Simulation summary

We ran r2SCAN+U on FeBaO3 (#8) and found that its volume is 13 Å³/atom. When FeBaO3 (R3m) is measured, the volume is 13.08 Å³/atom (293 K, diffraction). We ran r2SCAN+rVV10 on FePS (#14) and found that its energy of formation is -0.5 eV/atom. When CdEuCs2Sb2 (#26) is calculated with r2SCAN+rVV10, the volume is 36 Å³/atom. We ran r²SCAN on TlOsSc2 (#123) and found that its energy of formation is -0.5 eV/atom.